Computed values

- Ba2In2O5 (Pmm2): DFT (PBEsol) average volume per atom 16.6 A^3/atom; vs observed: Ba2In2O5 (Ima2): volume = 16.97 Å³/atom (diffraction)
- Co2PtAl (Pmmm): DFT (PBEsol) average volume per atom 12.2 A^3/atom
- 4H-SiC, biaxially strained by -2.4% in the (0001) plane: DFT (PBEsol) average volume per atom 9.9 A^3/atom; vs observed: unstrained SiC (R3m): volume = 10.36 Å³/atom (diffraction)
- InGaAl2N4 (Pm): PBE+D4 average volume per atom 11.9 A^3/atom